DFT results

formula, symmetry, system, functional, calculated band gap [eV], expt.
ZnCdAs4, F222, -, PBEsol, 0.4, -
AlAsGaSb, R3m, "(11-20) facet, t_film = 4.2 Å", PBEsol, 1.4, -
3R-indium monoselenide, -, "2D slab, number of layers: 1", PBE+D3(BJ), 1.6, "InSe (rhombohedral gamma, R3m): band gap 1.34 eV (few layers, 12 nm, photoluminescence)"
face-centered cubic thorium, -, "(110) facet, t_film = 5.3 Å", WC, 0.0, "bulk Th (Fm-3m): band gap 0 eV (a metal, no gap)"
Sn3GeO4, I4mm, "sheet, 2 layers", rev-vdW-DF2, 1.4, -
Sn2W, P6_222, -, HSEsol, 0.4, -
LiNaO6Ta2, R3, -, LDA, 3.3, -
Al2AsGa2P3, Cm, -, PBE0, 2.8, -
CdP4Zn, F222, -, HSE03, 1.5, -
ZnTiO3, Pna21, "(010) surface, 7.6 Å film", HSE06, 4.5, bulk ZnTiO3 (R-3): band gap 3.1 eV
MoPb2, P6422, "(0001) surface, 10.1 Å film", HSE06, 0.0, -
ReS3TeV, Pmn2_1, "2D slab, 2L", PBE+D3(BJ), 0.0, -
HfNi2Si2, I4/mmm, "(100) facet, t_film = 7.4 Å", PBE, 0.0, -
β-NNbO, -, -, r2SCAN, 1.9, NNbO (P21/c): band gap 2.1 eV (film)
Cr2SbTe, P-6m2, "(11-20) facet, t_film = 8.0 Å", HSE06, 0.0, -
MgZnO2, P3m1, "(11-20) surface, 6.5 Å film", HSE06@PBE, 4.0, "MgZnO2 (alloy, P63mc): band gap 4.5 eV (film)"
AlW3, Immm, -, WC, 0.0, -
luzonite-type Ga3InP4, P-43m, -, PW91, 1.2, -
KNaI2, R-3m, -, HSE06, 4.9, -
SrSnP, P4/nmm, "(110) surface, 9.2 Å film", LDA, 0.0, "bulk SrSnP (P4/nmm): band gap 0 eV (a metal, no gap)"
SiO2 (silica), Pna2_1, "(010) facet, t_film = 17.8 Å", PBE0@PBE, 6.4, "bulk SiO2 (α-quartz, P3121): band gap 8.9 eV"
AlIn7O12, P1, -, PBEsol, 1.1, -
Ga3AlO6, Cm, -, r2SCAN+D4, 3.5, "Al0.5Ga1.5O3 (alloy, monoclinic beta, C2/m): band gap 5.15 eV (film, XPS energy loss onset)"
AgHF2 (silver bifluoride), R-3m, "(10-10) facet, t_film = 8.9 Å", HSE06, 2.7, -